{"compound": "ScBiTi2O6 (scandium bismuth titanium oxide)", "space_group": "R3", "method": "PET-OMat-S (machine-learned potential)", "single-crystal elastic constant C44 [GPa]": 55.57, "ν (Hill average)": 0.347, "longitudinal sound velocity vl (polycrystalline) [km s⁻¹]": 5.953, "isotropic aggregate VS [km s⁻¹]": 2.878, "elastic-constant Debye temperature TD [K]": 421.1}
{"compound": "Pt", "space_group": "Fm-3m", "method": "r2SCAN", "single-crystal elastic constant C44 [GPa]": 60.62, "ν (Hill average)": 0.409, "longitudinal sound velocity vl (polycrystalline) [km s⁻¹]": 4.042, "isotropic aggregate VS [km s⁻¹]": 1.589, "elastic-constant Debye temperature TD [K]": 215.8, "measured": "C44 76.5 GPa (fcc), Poisson's ratio 0.395 (fcc), longitudinal speed of sound 3.96 km/s (polycrystal, 293 K), transverse speed of sound 1.72 km/s, Debye temperature 225 K"}
{"compound": "InAlSe3", "space_group": "P63/mmc", "method": "PBE", "single-crystal elastic constant C44 [GPa]": 30.27}
{"compound": "Pt3N", "space_group": "P6322", "method": "PET-OMat-S (machine-learned potential)", "single-crystal elastic constant C44 [GPa]": 40.34, "ν (Hill average)": 0.451, "longitudinal sound velocity vl (polycrystalline) [km s⁻¹]": 3.719, "isotropic aggregate VS [km s⁻¹]": 1.115, "elastic-constant Debye temperature TD [K]": 157.1}
{"compound": "SnC (tin carbide)", "space_group": "Fm-3m", "method": "r2SCAN", "single-crystal elastic constant C44 [GPa]": 133.2, "ν (Hill average)": 0.206, "longitudinal sound velocity vl (polycrystalline) [km s⁻¹]": 6.031, "isotropic aggregate VS [km s⁻¹]": 3.671, "elastic-constant Debye temperature TD [K]": 507.9}
{"compound": "L12 TaIr3", "space_group": "Pm-3m", "method": "r2SCAN", "single-crystal elastic constant C44 [GPa]": 266.8, "ν (Hill average)": 0.233, "longitudinal sound velocity vl (polycrystalline) [km s⁻¹]": 5.471, "isotropic aggregate VS [km s⁻¹]": 3.230, "elastic-constant Debye temperature TD [K]": 433.3}
{"compound": "ordered Ga0.5Al0.5P", "space_group": "R3m", "method": "PET-OMat-S (machine-learned potential)", "single-crystal elastic constant C44 [GPa]": 43.38, "ν (Hill average)": 0.242, "Vickers hardness (empirical model) [GPa]": 7.360, "longitudinal sound velocity vl (polycrystalline) [km s⁻¹]": 6.741, "isotropic aggregate VS [km s⁻¹]": 3.930, "elastic-constant Debye temperature TD [K]": 471.4}
{"compound": "rock-salt HfB", "space_group": "Fm-3m", "method": "PBEsol", "single-crystal elastic constant C44 [GPa]": 56.90, "ν (Hill average)": 0.282, "longitudinal sound velocity vl (polycrystalline) [km s⁻¹]": 5.181, "isotropic aggregate VS [km s⁻¹]": 2.854, "elastic-constant Debye temperature TD [K]": 395.0}
{"compound": "Ta-Ag-Sn compound Ta3Ag3Sn2", "space_group": "P4mm", "method": "PET-OMat-S (machine-learned potential)", "single-crystal elastic constant C44 [GPa]": 37.70}
{"compound": "LiCu6Cd", "space_group": "P4/mmm", "method": "PET-OMat-S (machine-learned potential)", "single-crystal elastic constant C44 [GPa]": 54.97}
{"compound": "Ti5C2N3", "space_group": "R-3m", "method": "GFN1-xTB (tight binding)", "single-crystal elastic constant C44 [GPa]": 109.6, "ν (Hill average)": 0.298, "longitudinal sound velocity vl (polycrystalline) [km s⁻¹]": 8.645, "isotropic aggregate VS [km s⁻¹]": 4.638, "elastic-constant Debye temperature TD [K]": 728.9, "measured": "Ti5C2N3 (alloy, Fm-3m): Poisson's ratio 0.212 (298 K, sound velocity)"}
{"compound": "PbCdSeTe", "space_group": "R3m", "method": "PET-OMat-S (machine-learned potential)", "single-crystal elastic constant C44 [GPa]": 15.86, "ν (Hill average)": 0.345, "longitudinal sound velocity vl (polycrystalline) [km s⁻¹]": 2.994, "isotropic aggregate VS [km s⁻¹]": 1.458, "elastic-constant Debye temperature TD [K]": 158.1}